Pd₅Zn [C2/m] by vdW-DF2 -> density of states within about 0.4 eV of the Fermi level 1.333 states/eV per atom
InGeSb [P213], on the lattice of AuGeSb by BEEF-vdW -> density of states within about 0.4 eV of the Fermi level 0.528 states/eV per atom
In2B2As3Sb [Cm] by OFR2 -> density of states within about 0.4 eV of the Fermi level 0.163 states/eV per atom
Ti2TaV3C4 [C2] by r2SCAN -> density of states within about 0.4 eV of the Fermi level 0.426 states/eV per atom, highest zone-centre vibration of the computed cell 765.5 cm⁻¹, energy of mixing from TiTa2C2 and TiV2C2 in the Immm structure 17.92 meV/atom
RuAl [R-3m] by PBEsol -> density of states within about 0.4 eV of the Fermi level 0.774 states/eV per atom, shear modulus (Hill average) 115.2 GPa, Young's modulus (Hill average) 294.4 GPa, elastic constant C11 387.6 GPa, elastic constant C12 145.3 GPa, elastic constant C13 129.9 GPa [measured: RuAl (Pm-3m): shear modulus 106 GPa (polycrystal, experimental column of Table 8), Young's modulus 267 GPa]
Sr8CoIrAu2 [I4/mmm] by BLYP -> density of states within about 0.4 eV of the Fermi level 0.851 states/eV per atom
Pb₃CdSn₂Te₆ [Amm2] by MS-PBEl -> density of states within about 0.4 eV of the Fermi level 0.139 states/eV per atom
HfMoSn₂S₈ [C2/m], at a pressure of 0.5 GPa by PBEsol -> density of states within about 0.4 eV of the Fermi level 0.447 states/eV per atom